AgCuGe2Sr (I-4m2); optPBE-vdW; theoretical energy band gap 0.00 eV
S2Se4Sn3 (P-3m1); rVV10; theoretical energy band gap 0.43 eV
Sr6ZrO8 (Fm-3m); r2SCAN; theoretical energy band gap 4.33 eV
La2NbAsO8 (I-4m2), +2% biaxial strain in the (100) plane; evGW@r²SCAN; theoretical energy band gap 7.60 eV
Na2Fe2OS2 (I4/mmm); HSE06 (remark: doubtful); theoretical energy band gap 1.82 eV
AlCNb2 (Cm); HSE06; theoretical energy band gap 0.00 eV; vs lab value: AlCNb2 (MAX phase): band gap 0 eV (metallic, no gap)
Ga4ScTa2 (I4/mmm); MS2; theoretical energy band gap 0.00 eV
Hg2MgMn2Te5 (Imm2); HSE06 (remark: not the ground state); theoretical energy band gap 1.14 eV
In4Se3S (R3m), at 2 GPa; HSE06+D3(BJ); theoretical energy band gap 1.33 eV
HgNa2Se2 (I4/mmm), (001) in-plane biaxial strain of +0.8%; MN15; theoretical energy band gap 3.23 eV
B20 ruthenium monosilicide, (001) in-plane biaxial strain of +0.75%; HSE12s; theoretical energy band gap 0.69 eV; vs lab value: unstrained RuSi (P213): band gap 0.26 eV (electrical transport)
Al2Mn (P6/mmm); HSE06 (remark: not the ground state); theoretical energy band gap 0.00 eV